clean MgO(100) surface with an adsorbed Ti_5 cluster, no reaction with the surface / GGA-PBEsol (remark: the same calculation in r2SCAN+rVV10 missed its lab check) / energy of the heaped or upright form less the flat-lying form: -1.32 eV
product-side complex on the gas-phase ligand-exchange pathway from In(CH3)3 + AlCl3 to In(CH3)2Cl + Al(CH3)Cl2, singlet spin state / ωB97X-D3(BJ) / interatomic distance R(In-C) for the bond cleaved during the reaction: 4.54 Å / In-C Mayer bond order (bond broken by the reaction): 0.00 / interatomic distance R(Al-Cl) for the bond cleaved during the reaction: 2.25 Å / Al-Cl Mayer bond order (bond broken by the reaction): 0.74 / distance between the In and Cl atoms that become bonded in the reaction: 2.59 Å / In–Cl Mayer BO (bond made in the reaction): 0.41
amorphous InGaZnO_x (In/Ga/Zn molar ratio 1/2/1), O atom (neighbours Zn at 2.10 Å (which has 4 O), In at 2.13 Å (6 O), In at 2.17 Å (4 O), In at 2.18 Å (6 O); 3.39 Å from the defect) at an O vacancy (charge +1; the missing O was bonded to 1 In and 2 Zn; nearest metals Zn at 1.8 Å, In at 1.8 Å, Zn at 1.9 Å, Ga at 3.5 Å and Ga at 3.7 Å) / r²SCAN (remark: a learned potential made the glass; this form is never the stable one in HSE06) / s-orbital spin population in the atom's PAW sphere: 0.007 electrons / p-electron spin moment of the atom within its PAW sphere: 0.055 electrons
Cu2O(100) with 5.6 bridging OH per nm² (a model of copper's native oxide), reaction Hacac → acac* + H* (by O-H scission; Hacac = acetylacetone (enol)), 1.43 nm² cell / HSE06-D3(BJ)//r2SCAN+rVV10 (remark: not checked against measurements) / ΔE_rxn (separated reactants → adsorbed products, surface annealed): -0.91 eV
monoclinic HfO2 (P2_1/c), Zr_{Hf}–V_{O}, charge +2, on the O site with 3 Hf at 2.04 to 2.14 Å, atom: O with 2 Hf at 2.03 to 2.15 Å and 1 Zr at 2.12 Å, 2.1 Å from the defect / r²SCAN / O Bader charge q (ground state): -1.32 e / change in O Bader charge relative to the perfect crystal: -0.03 e
the gas-phase dissociative electron attachment e⁻ + Ga(EtCp)Me2 → GaMe2⁻ + EtCp / PBE0-D3(BJ)//ωB97X-D3(BJ) (remark: not checked against measurements) / reaction threshold energy from thermochemistry at 0 K: 1.97 eV
amorphous In-Ga-Zn oxide (In:Ga:Zn = 3:1:2), O atom (bonded to 2 In, 1 Ga and 1 Zn; 3.84 Å from the defect) at an O vacancy (charge +2; the missing O was bonded to 3 In and 1 Ga; nearest metals Ga at 2.2 Å, In at 2.3 Å, In at 2.4 Å, In at 2.5 Å and Zn at 3.2 Å) / LAK on r2SCAN geometries (remark: such values missed their lab check; a learned potential made the glass) / C_Q(¹⁷O): -2.06 MHz
unsupported 8-cation-layer Hf0.5Zr0.5O2 (-101) slab cleaved from the monoclinic P21/c phase, alternating Hf and Zr planes, 2×1 supercell, clean surfaces / PBEsol on r2SCAN+rVV10 geometries (remark: not checked against measurements) / E_surf (mean of both faces): 1.40 J m-2 / energy difference E − E_m (m: bulk monoclinic P21/c phase): 383.3 meV per cation / absolute vacuum-level difference between the two surfaces: 0.00 eV
free pair of neutral beryllium and lead atoms, lowest-energy electronic solution found / scalar-relativistic r2SCAN / energy separation of the two lowest-lying electronic configurations found at an internuclear distance of 0.6 Å: 0.17 eV / energy separation of the two lowest-lying electronic configurations found at an internuclear distance of 0.7 Å: 0.60 eV / energy separation of the two lowest-lying electronic configurations found at an internuclear distance of 0.8 Å: 0.45 eV / energy separation of the two lowest-lying electronic configurations found at an internuclear distance of 0.9 Å: 0.09 eV / energy separation of the two lowest-lying electronic configurations found at an internuclear distance of 1 Å: 0.19 eV / energy separation of the two lowest-lying electronic configurations found at an internuclear distance of 1.1 Å: 0.33 eV
bare tetragonal W2N(001), of the β-Mo2N type, aniline adsorbed, 1.46 nm² periodic slab model / r2SCAN+rVV10 (remark: the slab has a lower form) / shift in the slab cell's dipole moment caused by adsorption (positive end towards vacuum counted as positive): 0.24 e Å / adsorbate-induced work function shift: -0.32 eV / zero-point correction to the adsorption energy, ΔE_ZPE: -0.06 eV / ΔS_ads (harmonic, 250 °C, 1 bar): -210 J/(mol K)
gas-phase dissociative ionization e⁻ + ReO3(OMe) → ReO2(OMe) + O⁺ + 2 e⁻ / ωB97M-V//ωB97X-D3(BJ) (remark: not checked against measurements) / reaction threshold energy from thermochemistry at 0 K: 19.41 eV
Ru-Al compound RuAl (Pm-3m), isobaric, 8 GPa hydrostatic pressure / r²SCAN / lattice parameter along the a axis: 2.948 Å [experiment: RuAl (Pm-3m) at ambient pressure: a = 2.992 Å (quoted from Fleischer et al.)]
reaction Mo(N(CH3)2)3* → Mo(N(CH3)2)2* + N(CH3)2* on Mo(321) / harmonic transition-state theory on r2SCAN+rVV10//rev-vdW-DF2 (remark: the same calculation in rev-vdW-DF2 missed its lab check on barriers) / log10(k_1/s⁻¹), forward step, T = 200 °C: 12.6 / log10(k_1/s⁻¹), forward step, T = 300 °C: 12.7 / log10(k_1/s⁻¹), forward step, T = 400 °C: 12.7 / log10 k_b (s⁻¹ per site, unit coverages) at 300 °C: 0.3
1L WSe2 covered by amorphous Al2O3, O atom (bonded to 2 Al at 1.68 Å with an angle of 119°; 2.0 Å into the amorphous Al2O3 from the interface) in a stack / r2SCAN ΔSCF on HSE06+D3(BJ) geometries (remark: atoms' shifts narrowly missed their lab check; one small model of the interface) / ΔBE(O 1s) vs. the amorphous Al2O3 interior mean: -0.68 eV
AlH2* + NiCl2* → AlH2Cl* + NiCl* step on the (110) surface of NiAl with mixed Al/Ni termination / RPBE//rev-vdW-DF2 (remark: this method puts whole depositions too far uphill) / reaction energy with each species adsorbed separately: -0.43 eV
gas-phase OsF2 fragmenting into OsF and atomic fluorine / CCSD(T)//ωB97X-D3(BJ) (remark: not checked against measurements; includes a large, rough spin-orbit shift) / bond dissociation energy D_0: 5.17 eV